First-principles data

crystal  space group  functional  V/N [Å³/atom]  measured
HfSiO4  P2  PBEsol  15.5  HfSiO4 (I41/amd): volume = 10.73 Å³/atom (diffraction)
In₂NAs  P3m1, No. 156  r2SCAN  21.5  -
PdPtSi₂  P2₁/m, No. 11  PBEsol  14.7  -
SnCu₃  Pmmn, No. 59  MACE-MPA-0 (machine-learned potential)  14.4  volume = 14.05 Å³/atom (diffraction)
GaIn₂Sb₃  I4̄m2, No. 119  PBEsol  32.6  -
Zn₂CdO₃  R3, No. 146  PBEsol  13.1  -
Al2AsBi  R3m  LDA  26.6  -
PdCoGeSi  P4mm, No. 99  PBE  13.7  -